Within DFT-r2SCAN, an isolated sheet of AlPN2 (+1.6% biaxial strain in its plane) is found to have a conduction-band effective mass of 0.28 m_0.
Within SevenNet-l3i5 (machine-learned potential), B1 GdN (remark: without LO-TO splitting) is found to have a highest-frequency Γ mode without LO–TO splitting of 203 cm-1.
Within PBE+U, Nb2WVO8 [C2/m, no. 12] (remark: not the ground state) is found to have a DOS within ~0.4 eV of EF of 0.456 states/eV per atom, a spin polarization ratio near the Fermi energy of -9.89 % and a maximum spin magnetic moment on a single atom of 1.921 μ_B.
ZrSi3O8 [P-4m2, no. 115] was studied in DFT-PBE, where its volumetric mass density equals 4.122 g/cm3, its mean NN distance equals 1.789 Å, its unit cell dimension a equals 3.624 Å, its cell length c equals 9.308 Å and its average distance from the Si site to its 6 nearest neighbors equals 1.815 Å.
Within DFT-PBE, CsCl-type NiAl (+3.6% uniaxial strain along [001], other dimensions held) is found to have a lowest ω_opt(Γ) (< 0 if imaginary) of 276.8 cm-1.
Within GLLB-SC, MgZn2O3 [P3m1, no. 156] is found to have a hole conductivity effective mass (directional harmonic mean) of 1.096 m_0.
Within DFT-PBEsol, MgBiVO5 [P2_1/c, no. 14] (+0.8% biaxial strain in the (001) plane) is found to have a calculated E_gap of 3.06 eV.
Zr3Si3N8 [P-6, no. 174] (-0.8% biaxial strain in the (0001) plane) was studied in DFT-PBE, where its unit cell dimension a equals 8.331 Å, its cell length c equals 3.187 Å, its volumetric mass density equals 4.074 g/cm3, its mean NN distance equals 1.840 Å, its minimum first-shell coordination distance d_min of Zr equals 2.007 Å and its first-shell Zr bond distance (max.) equals 2.116 Å.
Within MACE-MPA-0 (machine-learned potential), Mg2CdZnO4 [R-3m, no. 166] is found to have a modulus of rigidity (Hill average) of 68.03 GPa, a Hill-averaged Young's modulus of 176.6 GPa, an elastic stiffness coefficient c11 of 247.2 GPa, an elastic stiffness coefficient c12 of 96.85 GPa, an elastic stiffness coefficient c13 of 88.72 GPa and an elastic stiffness coefficient c33 of 270.4 GPa.
Within PET-OMat-S (machine-learned potential), MgCd2S2Se [P3m1] is found to have a lowest ω_opt(Γ) (< 0 if imaginary) of 39.02 cm-1.
Within PET-MAD-S 1.6 (machine-learned potential), Ba2InVO6 [P4/mmm, no. 123] (remark: without LO-TO splitting) is found to have a highest-frequency Γ mode without LO–TO splitting of 729 cm-1.
GdPtHgZn [F-43m, no. 216] was studied in PET-OMat-S (machine-learned potential), where its E_form equals -0.52 eV per atom.
Within DFT-PBE, Ba2ScTaO6 [Pmm2, no. 25] (+3% uniaxial strain along [100]) is found to have a volume of 14.6 Å³ per atom.
PdHg2Zn [Pmm2, no. 25] (+3% biaxial strain in the (001) plane) was studied in DFT-PBEsol, where its unit cell dimension a equals 3.178 Å, its b-axis length equals 4.628 Å, its cell length c equals 4.791 Å, its volumetric mass density equals 13.50 g/cm3, its mean NN distance equals 2.789 Å and its minimum first-shell coordination distance d_min of Hg equals 2.781 Å.
Within DFT-r2SCAN, LaLuAl2O6 [P-3m1, no. 164] (+1.5% biaxial strain in the (11-20) plane) is found to have a hole conductivity effective mass (directional harmonic mean) of 1.970 m_0, a total energy per atom referenced to zero strain of 3.562 meV per atom and a mean biaxial stress (tension positive) of 3.299 GPa.
Within revTPSS, CuAu-ordered InGaP2 [P-4m2, no. 115] (on the lattice of InAlP2) is found to have a conduction-band effective mass of 0.09 m_0. When InGaP2 (alloy, F-43m) is measured, the electron mass is 0.092 m_e (film, optically detected cyclotron resonance).